ordered PbS₀.₅Se₀.₅ (space group No. 123) by HSE06@PBE => computed band gap 0.47 eV; vs measured: PbS0.5Se0.5 (alloy, Fm-3m): band gap = 0.33 eV (300 K)
IrRh (space group No. 123) by vdW-DF-cx => computed band gap 0.00 eV
Si2GeSn (space group R3m) by MS2 => computed band gap 0.47 eV
SnHgSeTe (space group No. 25), under uniaxial strain of +3% in the [010] direction by PBE+SOC => computed band gap 0.00 eV